Calculated properties

formula & space group & case & method & remark & atomic volume [Å3/atom] & expt. \\
\hline
chromium platinum oxide (CrPtO2) & C2/m & -1% biaxial strain in the (010) plane & GGA-PBEsol & - & 10.6 & - \\
Al3NSb2 & P3m1 & -3.6% biaxial strain in the (0001) plane & MACE-MPA-0 (machine-learned potential) & doubtful: it relaxed to a cell whose proportions differ from the given one's by over 8% & 21.1 & - \\
Zr2CSi & R-3m & at 2 GPa & GGA-PBEsol & - & 15.6 & - \\
ZrGeSi2O8 & P3 & - & MACE-MPA-0 (machine-learned potential) & - & 19.0 & - \\
Sn2GeC7 & Imm2 & - & r²SCAN & - & 11.7 & - \\
Th2P2SeS & P21/m & at 2 GPa & MACE-MPA-0 (machine-learned potential) & - & 21.7 & - \\
bismuth telluride (Bi2Te) & P4/nmm & at 0.5 GPa & GFN1-xTB (tight binding) & - & 26.7 & - \\
indium gallium nitride (InGaN2) & P3m1 & - & PET-OMAD-S (machine-learned potential) & - & 13.4 & - \\
tantalum silicide (Ta2Si) & I4/mcm & - & GGA-PBEsol & - & 15.8 & - \\
SiGeO4 & I41md & - & r²SCAN & - & 8.5 & - \\
Cd2AsI & R3m & - & GGA-PBEsol & - & 32.7 & - \\
indium gallium telluride (In3GaTe4) & I422 & -3% biaxial strain in the (110) plane & DFT-LDA & - & 28.0 & - \\
potassium rubidium bismuth chloride (K2RbBiCl6) & Fm-3m & - & DFT-LDA & - & 35.0 & - \\
Pb5Se3Te2 & C2/m & -1.6% biaxial strain in the (0001) plane & r²SCAN & - & 31.1 & - \\
Al2TeSe & Cm & - & optB88-vdW & - & 29.0 & - \\
InPO3 & R3m & -0.75% uniaxial strain along [11-20] & rev-vdW-DF2 & - & 11.9 & - \\
HgPbSTe & R3m & - & PET-OMAD-S (machine-learned potential) & - & 33.4 & - \\
Rb2WCl6 & Fm-3m & - & MACE-MPA-0 (machine-learned potential) & - & 30.4 & volume 27.42 Å³/atom (293 K, diffraction) \\
CoS2 & Pa-3 & - & r²SCAN & - & 14.0 & volume 14.16 Å³/atom (295 K, diffraction) \\
Al4P3As & Cm & -2.4% uniaxial strain along [010] & MACE-MPA-0 (machine-learned potential) & - & 21.0 & - \\
YSc2GaN4 & R3m & R3m order with 30% unlike pairs & SevenNet-l3i5 (machine-learned potential) & - & 11.9 & - \\
magnesium cadmium calcium oxide (MgCdCa2O4) & P3m1 & - & GGA-PBE & - & 15.4 & - \\
manganese gallium carbide (Mn5Ga2C3) & R3m & - & GGA-PBE & - & 10.7 & - \\
CdMgTe2 & P3m1 & - & GGA-PBEsol & - & 33.8 & - \\